copper (space group No. 225) / LDA / near-Fermi-level density of states (DOS, window half-width ≈ 0.4 eV) 0.309 states/eV per atom
Ga2NAs (space group Pmn21), (100) surface, 3.6 Å film / r2SCAN / specific surface energy 0.52 J m⁻²
ordered Rb<sub>0.5</sub>Na<sub>0.5</sub>LiO (space group No. 31) / PBEsol+D3(BJ) / calculated bandgap energy 1.63 eV
GaAlSb2 (space group R3m), (11-20) surface, 8.8 Å film / PBE / ionization energy 4.70 eV
RuTiTe (space group No. 216), (110) slab, 4.3 Å thick film / r2SCAN / average nearest-neighbor distance 2.381 angstrom / film thickness (nucleus to nucleus) 2.883 angstrom / shortest nearest-neighbor distance 2.244 angstrom
Hf2GeSiO8 (space group I-4), neutral F interstitial, 24-atom cell, from the pure elements / SevenNet-l3i5 (machine-learned potential) / defect formation enthalpy ΔH<sub>f</sub> 1.24 eV
Nb<sub>4</sub>Ta<sub>4</sub>CP<sub>7</sub> (space group No. 44) / PBEsol / calculated bandgap energy 0.00 eV
Ti<sub>2</sub>Te<sub>2</sub>P, B-for-P substitution (BP) in a sheet, 14.3% B-doped / PBEsol / work function φ 4.97 eV
SnZrHfSe<sub>6</sub> (space group No. 8) / PBE+D3(BJ) / V/N 25.0 A^3/atom
AlCu<sub>3</sub> (space group No. 123), neutral Al on the Cu site (AlCu) (site 2 of 2), supercell of 32 atoms / WC / near-Fermi-level density of states (DOS, window half-width ≈ 0.4 eV) 0.286 states/eV per atom
BiSbSeTe<sub>2</sub> (space group No. 160), ultrathin sheet, 2-layer / HSE06@PBE (remark: doubtful) / conduction band minimum below the vacuum level 4.26 eV
beta-Si3N4 (space group P63/m) / PBE / calculated largest gap near E<sub>F</sub> 4.161 eV / calculated energy gap between occupied and unoccupied states 4.161 eV; vs experiment: Si3N4 (amorphous): band gap = 5.0 eV (stoichiometric)
magnesium metagermanate ilmenite / HSE06@PBE / calculated largest gap near E<sub>F</sub> 5.377 eV / calculated energy gap between occupied and unoccupied states 5.377 eV; vs experiment: MgGeO3 (Pbca): optical gap = 5.68 eV (polycrystal, 295 K, diffuse reflectance)
Ag<sub>2</sub>Sr (space group No. 74), neutral vacancy on the Ag sublattice (VAg), supercell of 24 atoms / PBE / near-Fermi-level density of states (DOS, window half-width ≈ 0.4 eV) 0.406 states/eV per atom
Al<sub>7</sub>Cu (space group No. 10), Ga-for-Al substitution (GaAl) (site 2 of 5), 1 of 28 replaced / PBEsol / substitutional energy 0.05 eV
ZrHfCN (space group No. 156) / SevenNet-l3i5 (machine-learned potential) / elastic stiffness coefficient c<sub>44</sub> 99.07 GPa
alpha-GeTe (space group R3m), (11-20) surface, 12.7 Å film / r2SCAN / ionization energy 4.93 eV
ordered In<sub>0.75</sub>Ga<sub>0.25</sub>Te (space group No. 156), Pb-for-In substitution (PbIn) (site 2 of 3), 1 of 12 replaced / PBEsol+D3(BJ) (remark: doubtful: the moment doesn't fit the electron count, so bands are partly filled on this k-mesh) / calculated energy gap between occupied and unoccupied states 0.000 eV
vacancy-ordered double perovskite Cs2SnCl6 (space group Fm-3m), (110) surface, 11.0 Å film / r2SCAN / calculated minimum direct energy gap 3.224 eV; vs experiment: bulk Cs2SnCl6 (cubic vacancy-ordered perovskite, Fm-3m): optical gap = 4.4 eV (powder, optical absorption)
Ta<sub>3</sub>TiC<sub>4</sub> (space group No. 47) / r2SCAN / near-Fermi-level density of states (DOS, window half-width ≈ 0.4 eV) 0.291 states/eV per atom
FeMnB<sub>2</sub>, slab model of the (100) surface, slab thickness of about 7 Å, indexed in the ordered cell, Fe atoms nearest the surface replaced with Os / r2SCAN / near-Fermi-level density of states (DOS, window half-width ≈ 0.2 eV) 0.463 states/eV per atom / DOS spin polarization near E<sub>F</sub> -8.67 % / largest local magnetic moment (spin contribution) 2.906 μB
Bi<sub>3</sub>SbS<sub>2</sub>TeSe<sub>3</sub> (space group No. 8), ultrathin sheet, 2-layer / HSE06@PBE (remark: doubtful) / conduction band minimum below the vacuum level 5.40 eV
BiMnSbTe<sub>4</sub> (space group No. 160) / PBE+D3(BJ) / a-axis lattice constant 4.242 angstrom / unit-cell parameter c 40.10 angstrom / mass per unit volume 7.141 g/cm³ / average nearest-neighbor distance 2.951 angstrom / average interlayer spacing 13.37 angstrom
lithium indium diselenide (space group No. 33), (010) slab, 4.3 Å thick film / PBE0@PBE / calculated bandgap energy 3.88 eV; vs experiment: bulk LiInSe2 (Pna21): band gap = 2.86 eV